DFT results

crystal; symmetry; system; functional; remark; highest optical phonon frequency at Γ [cm-1]; lab value
CuInSn2; P-3m1; -; PET-OMat-S (machine-learned potential); without LO-TO splitting; 154; -
WRe; Cmmm; biaxial ε_∥ = -1%, (100) plane; r2SCAN meta-GGA; without LO-TO splitting; 207; -
Sr2ZrTiO6; Amm2; -; MACE-MPA-0 (machine-learned potential); without LO-TO splitting; 787; -
LiInO2 (lithium indate); I41/amd; -; DFT (PBEsol); without LO-TO splitting; 544; -
rutile (titanium(IV) oxide); -; biaxial ε_∥ = -0.75%, (001) plane; Buckingham (force field); without LO-TO splitting; 892; unstrained TiO2 (rutile, P42/mnm): highest zone-centre phonon = 826 cm⁻¹ (Raman-active B2g mode)
scrutinyite (plumbic oxide); -; biaxial ε_∥ = +2%, (100) plane; PET-OMAD-S+D3(BJ) (machine-learned potential); without LO-TO splitting; 593; unstrained PbO2 (P42/mnm): highest zone-centre phonon = 653 cm⁻¹ (Raman)
Zn2AsI; R3m; -; PBE+D3(BJ); without LO-TO splitting; 261; -
L12 TiPt3; -; -; DFT (PBE); without LO-TO splitting; 166; -
NiAl (nickel monoaluminide); P213; -; DFT (PBE); without LO-TO splitting; 381; -
CaHfS3; P3m1; -; DFT (PBEsol); without LO-TO splitting; 367; -
NaCuHg; P-6m2; -; DFT (PBE); without LO-TO splitting; 150; -
NbNO; I41md; under 16 GPa; DFT (PBE); without LO-TO splitting; 794; -
Cu2AuSn; F-43m; -; PET-MAD-S 1.6 (machine-learned potential); without LO-TO splitting; 146; -
SrAg2Si2; I4/mmm; -; DFT (PBEsol); without LO-TO splitting; 406; -
MnP-type NiSi; Pnma; -; PET-OMAD-S (machine-learned potential); without LO-TO splitting; 409; NiSi (Pnma): highest zone-centre phonon = 398 cm⁻¹ (film, Raman scattering at room temperature)
antiperovskite Cr3GaN; -; biaxial ε_∥ = -2.4%, (001) plane; r2SCAN meta-GGA; without LO-TO splitting; 802; -